First-principles data

PtAu5 (Cmmm)
functional: HSE
remark: without LO-TO splitting
ω_max(Γ): 152 cm⁻¹

CuO (P4₂/mmc), +1.5% (100) biaxial strain
functional: r²SCAN
remark: without LO-TO splitting
ω_max(Γ): 509 cm⁻¹
observed: unstrained CuO (monoclinic (tenorite), C2/c): highest zone-centre phonon = 625 cm⁻¹ (powder, 300 K, Raman spectroscopy)